With r2SCAN meta-GGA, we obtain for cubic Co<sub>2</sub>OsSi in F-43m, #216 a V/N of 12 Å3/atom.
With r²SCAN+rVV10, we obtain for orthorhombic AlCu<sub>2</sub>GaSe<sub>4</sub> in P222<sub>1</sub>, #17 a density of 5.23 g cm⁻³, a ΔE vs. competing phases of 1 meV per atom and an E<sub>coh</sub> of 3.88 eV per atom.
Calculations on rhombohedral As<sub>4</sub>CaRh<sub>6</sub> in R-3m, #166 with r2SCAN meta-GGA yield a theoretical E<sub>gap</sub> of 0.0 eV.
Calculations on sperrylite (platinum diarsenide) with r2SCAN meta-GGA yield a theoretical E<sub>g</sub> (direct) of 1.12 eV.
Calculations on rhombohedral CuOSeY in R-3m, #166 with an optimally tuned hybrid (PBE-based) yield a SR exact-exchange weight from optimal tuning of 31.1 % and a Wannier spread Ω of the orbital used for tuning of 2.45 Å².
With HSE06 hybrid DFT, we obtain for triclinic Hf<sub>3</sub>O<sub>13</sub>Ta<sub>2</sub>Zn<sub>2</sub> in P1, #1 a ΔE<sub>f</sub> of -2.9 eV per atom.
Calculations on La2Ni8Zn9 in R-3m with r2SCAN meta-GGA yield a V/N of 14 Å3/atom.
As measured, Mn2O3 (phase not stated) has a formation enthalpy of -959 kJ/mol, or -1.988 eV/atom (298 K). With r²SCAN+U, we obtain for monoclinic manganese sesquioxide in C2/c, #15 a ΔE<sub>f</sub> of -2.0 eV per atom.
With r²SCAN+rVV10, we obtain for TlAlTi2O6 in Cm a theoretical E<sub>g</sub> (direct) of 2.53 eV.
With r2SCAN meta-GGA, we obtain for tetragonal EuIr<sub>3</sub>P in I4/mmm, #139 an incompressibility of 202 GPa.
Experimentally, Ba2YRuO6 (Fm-3m) has an ordered moment of 2.11 μB (powder, for Ru, 4.2 K, neutron diffraction). Calculations on cubic barium yttrium ruthenate in Fm-3m, #225 with DFT (PBE) yield a maximum on-site magnetic moment of 1.45 μ_B, a magnetisation μ<sub>0M</sub> of 0.00 T and a lowest energy among non-FM spin configurations, referenced to FM of -80 meV per magnetic atom.
With r2SCAN meta-GGA, we obtain for monoclinic BaHISe in C2/m, #12 a V/N of 36 Å3/atom.
With r²SCAN+U+rVV10, we obtain for triclinic Cu<sub>2</sub>F<sub>22</sub>Na<sub>3</sub>V<sub>3</sub> in P-1, #2 a ΔE<sub>f</sub> of -2.7 eV per atom.
Calculations on monoclinic EuO<sub>6</sub>S<sub>2</sub>Sr in Pm, #6 with r²SCAN+U, with Eu²⁺ and U = 5 eV yield a lowest empty 4f level in r2SCAN+U of 12.3 eV and a position of the highest occupied 4f level (r2SCAN+U) of 1.5 eV.
Calculations on Cs2Mn3F8 in P-3m1 with r²SCAN+U yield a ΔE<sub>f</sub> of -2.9 eV per atom.
With DD-r²SCANH with spin-orbit coupling, we obtain for cubic Ba<sub>2</sub>BiO<sub>6</sub>Sc in Fm-3m, #225 a DD-r2SCANH minimum direct gap minus fundamental gap of 0.06 eV.
Calculations on cubic MgTb in Pm-3m, #221 with DFT (PBE) yield an incompressibility of 41 GPa.
With r2SCAN meta-GGA, we obtain for tetragonal BaGe<sub>3</sub>Ir in I4mm, #107 a net magnetic moment μ of 0.0 μB per atom.
Measurements on NiTiO3 (R-3) find a formation enthalpy of -1202.4 kJ/mol (298 K). With r²SCAN+U, we obtain for ilmenite nickel(II) titanate a ΔE<sub>f</sub> of -2.5 eV per atom.
Calculations on rhombohedral GeOs<sub>4</sub>Si<sub>3</sub> in R3, #146 with r²SCAN+rVV10 yield a density of 13.93 g cm⁻³, a ΔE vs. competing phases of 53 meV per atom and an E<sub>coh</sub> of 6.85 eV per atom.
Calculations on SnClF in Pnma with HSE06+D3 yield a theoretical E<sub>gap</sub> of 4.2 eV.
Calculations on triclinic Ca<sub>5</sub>IrZn<sub>4</sub> in P-1, #2 with r2SCAN meta-GGA yield a density of 4.31 g cm⁻³, an E<sub>coh</sub> of 2.66 eV per atom and a total density of states (TDOS) at E<sub>F</sub> of 0.68 per eV per atom.
With r2SCAN meta-GGA, we obtain for orthorhombic Al<sub>2</sub>Li<sub>2</sub>MgTe<sub>5</sub> in C222<sub>1</sub>, #20 a V/N of 31 Å3/atom.
With DFT (PBE), we obtain for hexagonal B<sub>4</sub>OsW in P-6m2, #187 a V/N of 9 Å3/atom.